DFT results

| compound | space group | case | functional | calculated minimum direct band gap [eV] | experiment |
|---|---|---|---|---|---|
| NaInTe<sub>2</sub>O<sub>6</sub> | Pbca | structure relaxed at the r²SCAN level | LC-ωPBE | 9.53 | - |
| CdYCsSe<sub>3</sub> | Cmcm | r2SCAN+rVV10 optimized structure | G₀W₀@PBE | 3.45 | optical gap = 2.54 eV (for light along the 11.1 Å axis, at an unstated temperature, by optical absorption, on a single crystal) |
| chrysoberyl (beryllium aluminate) | - | - | r2SCANh | 8.38 | band gap = 9.0 eV (chrysoberyl, single crystal) |
| braunite Mn<sub>7</sub>SiO<sub>12</sub> | - | - | r2SCANh | 1.27 | - |
| bismuth copper oxyselenide (BiCuOSe) | P4/nmm | structure relaxed at the r²SCAN level | HSE06 hybrid DFT | 1.24 | - |
| Ca5(BO3)3F | Cm | on the r2SCAN structure | an optimally tuned hybrid | 7.80 | - |
| rocksalt barium sulfide | Fm-3m | - | vdW-DF3-opt2 | 2.18 | smallest direct gap = 3.94 eV (NaCl structure, 2 K, at X) |
| sodium magnesium fluoride (NaMgF<sub>3</sub>) | Pnma | - | r2SCANh | 9.17 | - |